crystal & space group & system & theory & remark & result & observed \\
\hline
CrTi$_3$C$_2$N$_2$ & P4mm & P replacing C (next to 1 Cr and 5 Ti), on 1 of 8 sublattice sites & TM & - & density of states within about 0.4 eV of the Fermi level 0.292 states/eV per atom; spin polarisation near the Fermi level 0.43 %; net spin moment of the cell 0.216 μB; largest spin moment on one atom 2.286 μB & - \\
Ni$_2$Sn$_3$ & P6$_3$/mmc & neutral Sn vacancy defect (10-fold site), in the tin-rich limit, using a cell of 30 atoms & DFT (PBEsol) & - & formation energy 1.73 eV & - \\
In2Ga2TeSe2S & Pm & - & DFT-LDA & - & hole mass (harmonic mean over directions) 0.149 m_e; energy of mixing from In4TeSe2S and Ga4TeSe2S in the Pm structure 19.60 meV/atom & - \\
In4As3Sb & I-42m & neutral Sb vacancy, 32-atom cell & HSE06 hybrid DFT & - & computed widest gap near the Fermi level 0.529 eV; computed gap between filled and empty levels 0.000 eV & - \\
WSeTe & - & Ga replacing W in a sheet, 25% Ga substitution & HSE06 hybrid DFT & - & density of states within about 0.4 eV of the Fermi level 0.188 states/eV per atom & - \\
Ni5Si3 & P63/mcm & Al substituting for Ni (8-fold site), 1 in 20 & r2SCAN-L & - & density of states within about 0.4 eV of the Fermi level 0.350 states/eV per atom & - \\
VPd$_3$ & P6$_3$/mmc & - & DFT (PBEsol) & - & volume 14.1 Å³ per atom & VPd3 (I4/mmm): volume 14.34 Å³/atom (diffraction) \\
ThPdPb & F$\bar{4}$3m & Ir replacing Pd, on 1 of 8 sublattice sites & HSE06 hybrid DFT & doubtful: it includes the strain energy of another functional's geometry & substitution energy 0.60 eV & - \\
La$_3$AlGa$_3$ & Imm2 & - & SG4 & - & density of states within about 0.4 eV of the Fermi level 0.923 states/eV per atom; energy of mixing from La3Ga4 and La3Al4 in the Immm structure -11.42 meV/atom & - \\
SrLa$_2$SnO$_6$(001) slab & P2$_1$/c & slab thickness = 12.0 Å & HSE06 hybrid DFT & - & computed band gap 3.38 eV & - \\
Y$_2$GeO$_5$ & C2/c & - & DD-RSH-CAM & - & computed widest gap near the Fermi level 7.620 eV; computed gap between filled and empty levels 7.620 eV & - \\
CoPd$_3$Ni$_3$ & Imm2 & - & PET-OMat-S (machine-learned potential) & - & lowest optical phonon at the zone centre (negative if imaginary) 71.44 cm⁻¹ & - \\
C15 TiCr$_2$ & - & Cu replacing Cr, on 1 of 16 sublattice sites & r2SCAN+rVV10 & - & substitution energy 0.74 eV & - \\
cubic CdO2 & Pa-3 & neutral O vacancy, 24-atom cell, Cd-rich & PET-OMat-S+D3(BJ) (machine-learned potential) & - & formation energy -0.32 eV & - \\
Au4Ag4GaSn & C2 & - & r2SCAN meta-GGA & - & density of states within about 0.4 eV of the Fermi level 0.266 states/eV per atom; energy of mixing from Au2Ag2Ga and Au2Ag2Sn in the C2/c structure 6.644 meV/atom & - \\
Fe4Ni & R-3m & (10-11) surface, 4.2 Å film & BEEF-vdW & - & computed band gap 0.00 eV & - \\
HgBiAs(11$\bar{2}$0) slab & P3m1 & slab thickness = 8.2 Å & DFT (PBEsol) & - & ionization energy 4.29 eV & - \\
Zr$_2$TiSi$_2$ & P4/mbm & - & rSCAN & doubtful: it includes the strain energy of another functional's geometry & formation energy -0.91 eV per atom & - \\
CdZn$_3$O$_4$ & P2$_1$ & As replacing O (site 1 of 4), on 1 of 16 sublattice sites & MS-PBEl & doubtful: it includes the strain energy of another functional's geometry & substitution energy 4.74 eV & - \\
Mn$_2$Pt$_5$Zn(100) slab & Pbam & slab thickness = 13.6 Å & DFT (PBEsol) & - & density of states within about 0.2 eV of the Fermi level 0.670 states/eV per atom; spin polarisation near the Fermi level 24.95 %; largest spin moment on one atom 4.040 μB & - \\
MgNiF$_5$ & C2/c & neutral native Mg interstitial, calculated in a cell of 28 atoms & CAM-B3LYP & not the ground state & computed gap between filled and empty levels 3.248 eV; net spin moment of the cell 8 μB; largest spin moment on one atom 2.333 μB & - \\
SiGe(010) slab & P2$_1$/m & 7.8 Å layer with hydrogen surface passivation & DFT (PBEsol) & - & ionization energy 4.54 eV & - \\
Ca$_2$SnO$_4$ & Pbam & Ge replacing Sn, on 1 of 8 sublattice sites & r2SCAN meta-GGA & - & substitution energy 0.51 eV & - \\
Y$_3$IrAu$_2$In$_3$(10$\bar{1}$0) slab & P$\bar{6}$2m & slab thickness = 6.6 Å & r2SCAN meta-GGA & - & density of states within about 0.2 eV of the Fermi level 0.857 states/eV per atom & - \\
ZrTiSiGe & Pm & (010) surface, 12.9 Å film & vdW-DF3-opt2 & doubtful: it includes the strain energy of another functional's geometry & surface energy 1.88 J/m² & - \\
Nb$_2$W$_5$(0001) slab & R$\bar{3}$m & slab thickness = 12.9 Å & r2SCAN meta-GGA & - & surface energy 3.64 J/m² & - \\
Ra$_2$CdBi$_2$ & C2/c & Li replacing Cd, on 1 of 6 sublattice sites & PET-MAD-S 1.6 (machine-learned potential) & - & substitution energy -0.60 eV & - \\
Ba4Mg4Ag4AlGa3 & R3m & - & DFT (PBEsol) & - & formation energy -0.24 eV per atom & - \\
Sc$_4$GaN$_5$(010) slab & Immm & slab thickness = 8.9 Å & optPBE-vdW & - & ionization energy 4.08 eV & - \\
PdSnS & Pca2$_1$ & - & PET-MAD-S 1.6 (machine-learned potential) & - & shear modulus (Hill average) 45.81 GPa; Young's modulus (Hill average) 119.1 GPa; Poisson's ratio (Hill average) 0.300; longitudinal speed of sound in a polycrystal 4.701 km/s; transverse speed of sound in a polycrystal 2.513 km/s; elastic Debye temperature 309.8 K & - \\
ZnS2C2O6F6 & R-3 & sheet, 2 layers & MVS & - & ionization energy 8.32 eV & - \\
Fe$_2$Co$_3$Pd$_3$ & P$\bar{1}$ & - & PBEsol+DMFT & - & largest lasting moment of a d shell in the paramagnet 2.501 μB; largest instantaneous moment of a d shell 2.750 μB & - \\